We ran hybrid DFT (HSE06) on Pt5Cu [Cmmm] (remark: without LO-TO splitting) and found that its highest Γ-point phonon frequency is 201 cm^-1. We ran PET-OMat-S (machine-learned potential) on CdHg4Se3Te2 [Imm2] (+1.6% (001) biaxial strain) (remark: without LO-TO splitting) and found that its highest Γ-point phonon frequency is 151 cm^-1. We ran SevenNet-0 (machine-learned potential) on IrPd5As [P4/mmm] (remark: without LO-TO splitting) and found that its highest Γ-point phonon frequency is 209 cm^-1. We ran SevenNet-l3i5 (machine-learned potential) on InAlMo2O8 [P-3m1] (remark: without LO-TO splitting) and found that its highest Γ-point phonon frequency is 931 cm^-1. When SnGe5 [Imm2] (+1.5% (010) biaxial strain) is calculated with DFT-PBEsol (remark: without LO-TO splitting), the highest Γ-point phonon frequency is 268 cm^-1. We ran DFT-PBEsol on ordered Ge0.25Si0.75 [R3m] (remark: without LO-TO splitting) and found that its highest Γ-point phonon frequency is 492 cm^-1. Experimentally, Ge0.25Si0.75 (diamond-type random alloy, Fd-3m) has a highest zone-centre phonon of 502 cm⁻¹ (film, 300 K, Raman scattering). We ran DFT (LDA) on cinnabar-type mercury selenide (-1.5% (11-20) biaxial strain) (remark: without LO-TO splitting) and found that its highest Γ-point phonon frequency is 212 cm^-1. Experimentally, unstrained HgSe (F-43m) has a highest zone-centre phonon of 133 cm⁻¹ (90 K, Raman scattering). We ran rVV10 on Hf3Pt2SSe9 [P3m1] (remark: without LO-TO splitting) and found that its highest Γ-point phonon frequency is 283 cm^-1. We ran HSE12s on SrAuZnSi2 [I-4m2] (remark: without LO-TO splitting) and found that its highest Γ-point phonon frequency is 407 cm^-1. We ran MACE-MPA-0 (machine-learned potential) on TaNbMoNi [F-43m] (remark: without LO-TO splitting) and found that its highest Γ-point phonon frequency is 191 cm^-1. We ran vdW-DF-cx on Ti3Sn [Pm-3m] (ε_[111] = -0.5%, uniaxial) (remark: without LO-TO splitting) and found that its highest Γ-point phonon frequency is 248 cm^-1. When V3As [Pm-3n] (with the lattice vectors of V3P) is calculated with DFT (r2SCAN) (remark: without LO-TO splitting), the highest Γ-point phonon frequency is 344 cm^-1.